At the r2SCAN+D3(BJ) level, a nanosheet of Ga₃In₃Se₄Te₂ [Cm, no. 8] (N = 2 layers) shows a me* of 0.16 m0. According to DFT (r2SCAN), the (100) surface plane of AlCu₂Se₂Te [Cmc2₁, no. 36] (d_slab = 5.9 Å) has an electron work function of 5.62 eV. According to hybrid DFT (HSE06), a neutral Y vacancy in AlGeY [I4/mmm, no. 139] (30-atom simulation cell) has a density of electronic states g(E) within roughly 0.4 eV on either side of the Fermi level of 0.321 states/eV per atom. According to SevenNet-0 (machine-learned potential), PbGe3Si4C4Sn4 [C2] has a Γ-point frequency of the computational cell's topmost phonon branch of 716.1 cm⁻¹. At the hybrid DFT (HSE06) level, a neutral Pd-on-Ag antisite in Ag₂Pd₅Zr [I4/mmm, no. 139] (pure-element reservoirs, 32-atom supercell) (remark: doubtful: it includes the strain energy of another functional's geometry) shows a formation enthalpy of -0.29 eV. At the MS-PBEl level, a Cl-on-Te substitution (site 2 of 2) in Pd₃RhTe₆ [R3, no. 146] (1/18 substitution) (remark: doubtful: it includes the strain energy of another functional's geometry) shows a substitution energy of 0.22 eV. According to PET-OMAD-S+D3(BJ) (machine-learned potential), CuAuBi2Te6 [Cm] has a V/N of 31.1 Å³/atom. At the PET-OMat-S+D3(BJ) (machine-learned potential) level, Mg4WTe3O16 [C2] shows a Hill shear modulus of 75.81 GPa, a VRH Young's modulus of 191.4 GPa, a Γ-point frequency of the computational cell's topmost phonon branch of 869.7 cm⁻¹, an energy relative to the composition-weighted average of MgWO₄ and MgTeO₄ in their P2/c forms of -0.915 meV/atom, a Poisson's ratio from the Hill-averaged bulk and shear moduli of 0.262 and a polycrystalline longitudinal elastic wave velocity vl of 6.429 km/s. At the DFT-PBEsol level, the (100) surface of TiCo2Al [Imm2] (7.7 Å film) shows an electron work function of 4.24 eV. In experiments on YRu2Ge2 (I4/mmm), a = 4.225, c = 9.837 Å (diffraction). According to DFT (r2SCAN), YRu2Ge2 [I4/mmm] has a lattice constant a of 4.242 Å, a unit cell dimension c of 9.803 Å, a theoretical density of 8.213 g cm⁻³, an avg. NN distance rNN of 2.584 Å and a minimum atomic pair distance r_min of 2.419 Å. At the DFT-PBEsol level, a neutral Sn vacancy (8-fold site) in Au₃Sn₂Sr [P-1, no. 2] (pure-element reservoirs, 24-atom supercell) shows a formation enthalpy of 1.46 eV. According to optB86b-vdW, Re substituting for Pt in orthorhombic PtSi [Pnma] (1 in 16) has a density of electronic states g(E) within roughly 0.4 eV on either side of the Fermi level of 0.250 states/eV per atom. At the DFT-PBEsol level, Au substituting for Zn in Cu4Zn4Al [I4/mmm] (1 in 12) shows a density of electronic states g(E) within roughly 0.4 eV on either side of the Fermi level of 0.247 states/eV per atom. At the r2SCAN+SOC level, a neutral Zn vacancy in SrZn2InGa [I4mm] (25-atom cell, from the pure elements) (remark: doubtful: it includes the strain energy of another functional's geometry) shows a formation enthalpy of 0.95 eV. According to hybrid DFT (HSE06), Cr₂Mn₃V [P4/mmm, no. 123] (remark: doubtful: a missing or small moment may come from starting with too little spin, or none) has a density of electronic states g(E) within roughly 0.4 eV on either side of the Fermi level of 0.816 states/eV per atom. At the r2SCAN+D3(BJ) level, Cd substituting for Bi (next to 3 Bi) in Bi3Te2S [P-3m1] (1 in 18) shows a substitution energy of 0.98 eV. According to DFT (LDA), the (100) surface plane of BiHfMg [P4/nmm, no. 129] (d_slab = 8.7 Å) has an electron work function of 4.16 eV. According to DFT-PBEsol, neutral interstitial Mg in GaMg₆O₈ [Fm-3m, no. 225] (pure-element reservoirs, 30-atom supercell) has a formation enthalpy of -7.98 eV. According to WC, the (110) surface plane of Al₃NbNi₂ [P4/mmm, no. 123] (d_slab = 6.0 Å) has an electron work function of 4.37 eV. At the DFT-PBEsol level, the (100) surface of Ti3GaC [P4/mbm] (5.8 Å film) shows a density of electronic states g(E) within roughly 0.2 eV on either side of the Fermi level of 1.155 states/eV per atom. At the PET-OMat-S (machine-learned potential) level, the (100) surface plane of Ge₂LuMn₂ [I4/mmm, no. 139] (d_slab = 3.8 Å) shows a surface formation energy of 1.54 J/m2. At the hybrid DFT (HSE06) level, the (11-20) surface plane of GaHf₄InN₂ [P-6m2, no. 187] (d_slab = 6.4 Å) shows an electron work function of 3.36 eV. At the EAM (force field) level, the (010) surface plane of Ag₄AuPd [C2/m, no. 12] (d_slab = 8.1 Å) shows a surface formation energy of 1.09 J/m2. As measured, undoped ZrSiO4 (body-centred tetragonal, I41/amd) has a band gap of 6.5 eV (approximate experimental value). According to hybrid DFT (HSE06), Sn substituting for Si in reidite (ZrSiO4) [I41/a] (1 in 4) has a theoretical max. energy gap near EF of 5.736 eV and a theoretical gap between the highest occupied and lowest unoccupied levels of 5.736 eV. At the PET-OMAD-S (machine-learned potential) level, ScAl2Si2 [P-3m1] shows a c44 of 56.96 GPa, a Poisson's ratio from the Hill-averaged bulk and shear moduli of 0.286, a polycrystalline longitudinal elastic wave velocity vl of 6.998 km/s, a polycrystalline transverse sound velocity of 3.829 km/s and a Debye temperature derived from elastic moduli of 484.3 K. According to DFT (r2SCAN), Al substituting for Cd in Ba2Cd [I4/mmm] (1 in 9) has a density of electronic states g(E) within roughly 0.4 eV on either side of the Fermi level of 0.941 states/eV per atom. According to PET-OMat-S (machine-learned potential), an Au-on-Si substitution (10-fold site) in Si₃Ta₅ [Fmmm, no. 69] (1/12 substitution) has a substitution energy of 1.22 eV. At the WC level, the (110) surface plane of SnVW [I4/mmm, no. 139] (d_slab = 6.7 Å) (remark: doubtful: it includes the strain energy of another functional's geometry) shows a surface formation energy of 2.07 J/m2. When O2Sn (Pbcn) is measured, the band gap is 3.74 eV (film, optical transmission). According to hybrid DFT (HSE06), an As-on-Sn substitution in alpha-PbO2-type O₂Sn (1/8 substitution) has a theoretical max. energy gap near EF of 2.231 eV and a theoretical gap between the highest occupied and lowest unoccupied levels of 0.000 eV. At the DFT-PBEsol level, the (100) surface plane of tetragonal antiperovskite AsCr₃N (d_slab = 7.9 Å) (remark: doubtful: the cells may be in different spin or electronic states, so their differences needn't come from the stated change) shows a net magnetic moment μ of 0.48 μB per atom. According to DFT (r2SCAN), Ba₂Pb₃SnTe₆ [Cm, no. 8] has an orientationally averaged effective hole mass (harmonic average) of 0.337 m0 and an energy relative to the composition-weighted average of BaPb₂Te₃ and BaSn₂Te₃ in their P-3m1 forms of 1.083 meV/atom. At the rev-vdW-DF2 level, a neutral W vacancy (6-fold site) in As₆MoTaW₂ [Cm, no. 8] (pure-element reservoirs, 30-atom supercell) (remark: doubtful: it includes the strain energy of another functional's geometry) shows a formation enthalpy of 1.54 eV.